First-principles data

In experiments on LaAs (Fm-3m), the volume is 29.09 Å³/atom (diffraction). PBE predicts that rock-salt LaAs has a volume of 29.9 Å³/atom.
PET-OMAD-S (machine-learned potential) gives Pd₃Pt₅Si₈ in Pm, No. 6 a bulk modulus of 175 GPa.
LDA gives MgZnSn2O6 in R3 a hole mass (harmonic mean over directions) of 1.935 m_e.
In experiments on PdO (P42/mmc), the band gap is 1.0 eV. r2SCAN predicts that PdO in F4̄3m, No. 216 has a calculated band gap of 0.00 eV.
PBEsol predicts that a sheet of Bi2InSb3Se9 has a mean distance to the nearest neighbour of 2.793 Å, a height between the outermost atoms of 6.898 Å, a lattice constant a of 4.020 Å, a lattice constant b of 20.96 Å and a mean distance from the Se site to its first shell of neighbours of 2.885 Å.
r2SCAN predicts that GeSi₄C in Imm2, No. 44 (remark: doubtful: it includes the strain energy of another functional's geometry) has a formation energy of 0.30 eV/atom.
HSE06@PBE predicts that Tl₆TeO₆ in R3̄, No. 148 (+2.25% uniaxial strain along [1-100]) has a calculated band gap of 2.31 eV.
EAM (force field) predicts that G-phase Al₁₆Co₇Zr₆ (-1% uniaxial strain along [001]) has an energy relative to the unstrained cell of 0.177 meV/atom and a uniaxial stress, positive in tension of -0.353 GPa.
PBEsol gives VW₃S₈ in Pmm2, No. 25 a density of states within about 0.4 eV of the Fermi level of 0.233 states/eV per atom.
Experimentally, unstrained CuCl (zincblende, F-43m) has a band gap of 3.42 eV (4 K, exciton absorption series). PBE gives CuCl in F4̄3m, No. 216 (on the lattice of CuBr) a calculated band gap of 0.28 eV.
PBE gives TlH in Fm3̄m, No. 225 a volume of 19.1 Å³/atom.
PW91 gives Re₂AuAgO₈ in I4̄, No. 82 an electron effective mass of 0.81 m_e.